Simulation summary

With PBE0@PBE, we obtain for Pb6S5Se in P-3m1 ((0001)-plane biaxial strain: +2.4%) a computed band gap of 1.23 eV.
With SevenNet-l3i5 (machine-learned potential), we obtain for tin silicide (SnSi3) in Pm (at the lattice parameters of GeSi3) a lowest optical phonon at the zone centre (negative if imaginary) of 45.06 cm⁻¹.
With DFT (PBEsol), we obtain for Cd5ZnP2BiAs in Amm2 a lattice constant a of 6.714 Å, a lattice constant b of 8.594 Å, a lattice constant c of 8.470 Å, a density of 6.614 g/cm³, a mean distance to the nearest neighbour of 2.517 Å and a shortest distance from Cd to its first shell of neighbours of 2.545 Å.
Calculations on PdSnSb2 in R3m with DFT (PBEsol) yield a volume of 29.9 Å³ per atom.
Calculations on Ti4C3N in Pm-3m with LDA (VWN) yield a density of states within about 0.2 eV of the Fermi level of 0.225 states/eV per atom.
With DFT (PBE), we obtain for thulium nickel boride (TmNiB4) in Pbam a lattice constant a of 5.863 Å, a lattice constant b of 11.38 Å and a lattice constant c of 3.382 Å.
With DFT (PBEsol), we obtain for AlGe2TaO6 in Fm-3m (pressure: 2.5 GPa) a lattice constant a of 7.623 Å, a density of 6.737 g/cm³, a mean distance to the nearest neighbour of 2.034 Å, a shortest distance from Al to its first shell of neighbours of 1.856 Å, a longest distance from Al to its first shell of neighbours of 1.856 Å and a change in volume of -1.218 %.
With DFT-LDA, we obtain for rock-salt TaC an elastic constant C44 of 189.5 GPa, a Poisson's ratio (Hill average) of 0.228, a longitudinal speed of sound in a polycrystal of 6.749 km/s, a transverse speed of sound in a polycrystal of 4.007 km/s and an elastic Debye temperature of 599.0 K. In the lab, TaC (Fm-3m) shows a C44 of 153 GPa (B1, single crystal, ultrasonics), a Poisson's ratio of 0.24 (experiment of Brown et al. 1966) and a Debye temperature of 573 K (from elastic constants, per gram-atom of alloy).
Calculations on tin silicide (SnSi11) in R3 ((0001)-plane biaxial strain: +4.5%) with GFN1-xTB (tight binding) yield an energy relative to the unstrained cell of 44.62 meV/atom and a mean in-plane stress, positive in tension of 6.301 GPa.
With MACE-MPA-0 (machine-learned potential), we obtain for LiCrAsI in P3m1 an elastic constant C44 of 11.05 GPa, a Poisson's ratio (Hill average) of 0.307, a longitudinal speed of sound in a polycrystal of 3.380 km/s, a transverse speed of sound in a polycrystal of 1.784 km/s and an elastic Debye temperature of 210.5 K.
With DFT (PBEsol), we obtain for the W-Ru compound WRu3 in P6_3/mmc a volume of 13.9 Å³ per atom.
Calculations on In3AsSb2 in Imm2 with r2SCAN meta-GGA yield a lowest optical phonon at the zone centre (negative if imaginary) of 43.20 cm⁻¹.
Calculations on Ca2SeTe in R3m with r2SCAN meta-GGA yield a density of 2.998 g/cm³, a mean distance to the nearest neighbour of 2.903 Å, a lattice constant a of 4.804 Å, a lattice constant c of 23.84 Å and a mean distance from the Ca site to its 4 nearest neighbours of 2.958 Å.
With rSCAN, we obtain for an atomically thin sheet of NbTeSe (remark: doubtful) a work function of 5.47 eV.
With SevenNet-l3i5 (machine-learned potential), we obtain for the Au-Pd-In-Sn compound Au2PdInSn4 in P2/m ((001) biaxial strain, ε_∥ = +1.5%, ε_⊥ = 0) an energy relative to the unstrained cell of 4.097 meV/atom and a mean in-plane stress, positive in tension of 1.708 GPa.
With rev-vdW-DF2, we obtain for AuInClBr in Amm2 (remark: doubtful) a density of states within about 0.2 eV of the Fermi level of 0.042 states/eV per atom.
Calculations on AlVO4 in Cmmm with DFT (PBE) yield a computed band gap of 0.22 eV.
With LAK, we obtain for tungsten vanadium oxide (WVO4) in P2_1/c a computed band gap of 0.00 eV.
With DFT (PBE), we obtain for rock-salt CeS a Poisson's ratio (Hill average) of 0.258, a longitudinal speed of sound in a polycrystal of 4.950 km/s, a transverse speed of sound in a polycrystal of 2.827 km/s and an elastic Debye temperature of 328.6 K.
Calculations on the Ti-W compound TiW in R3 with DFT (PBE) (remark: doubtful: it includes the strain energy of another functional's geometry) yield a formation energy of 0.05 eV per atom.
Calculations on the Ca-Zn-Cu compound CaZn2Cu3 in Cmmm (-1.5% uniaxial strain parallel to [100]) with DFT (PBEsol) yield a volume of 15.3 Å³ per atom.
Calculations on the W-Nb-Co compound WNbCo6 in P4/mmm with r2SCAN meta-GGA yield a density of states within about 0.2 eV of the Fermi level of 0.866 states/eV per atom.
Calculations on the Pt-Cu compound PtCu3 in R-3m with DFT (PBE) yield a density of states within about 0.2 eV of the Fermi level of 0.336 states/eV per atom and a mean Fermi velocity of 8.638 10⁵ m/s.
With PBE+D3(BJ), we obtain for tantalum tungsten sulfide (TaWS4) in P-6m2 (-0.8% uniaxial strain parallel to [11-20]) a lattice constant c of 12.03 Å, a density of 7.584 g/cm³, a mean distance to the nearest neighbour of 2.433 Å, a shortest distance from W to its first shell of neighbours of 2.418 Å, a longest distance from W to its first shell of neighbours of 2.425 Å and a mean transverse strain of 0.139 %.
Calculations on the Ta-Nb-Fe-In compound TaNbFe4In2 in R-3m with DFT (PBE) (remark: doubtful) yield a formation energy of 0.00 eV per atom.
Calculations on antifluorite Rb2Se in Fm-3m with r2SCAN meta-GGA (remark: without LO-TO splitting) yield a highest zone-center phonon frequency of 101 cm⁻¹.
Calculations on Mg2HfSiO6 in R3 (-1.2% uniaxial strain along [0001]) with PET-OMat-S (machine-learned potential) yield a volume of 10.2 Å³ per atom.
Calculations on TmAg2In in Fm-3m with MACE-MPA-0 (machine-learned potential) yield a formation energy of -0.36 eV per atom.
Calculations on magnesium aluminum oxide (MgAl2O4) in Imma with SevenNet-0 (machine-learned potential) yield a formation energy of -2.97 eV per atom. Experiment gives MgAl2O4 (Fd-3m) a formation enthalpy of -2299.9 kJ/mol (298 K).
Calculations on magnesium zinc oxide (Mg2ZnO3) in C2/m ((001)-plane biaxial strain: -2%) with DFT (PBEsol) yield a strain normal to the (001) plane of 1.506 %.
With MACE-MPA-0 (machine-learned potential), we obtain for hafnium molybdenum nitride (HfMoN2) in P-6m2 (remark: without LO-TO splitting) a highest zone-center phonon frequency of 437 cm⁻¹.
With DFT (PBE), we obtain for the Nb-W compound NbW in Cmmm (+1.5% [010] uniaxial strain, lateral dimensions fixed) a density of states within about 0.2 eV of the Fermi level of 0.682 states/eV per atom, a mean Fermi velocity of 6.966 10⁵ m/s, an energy relative to the unstrained cell of 3.626 meV/atom and a uniaxial stress, positive in tension of 4.341 GPa.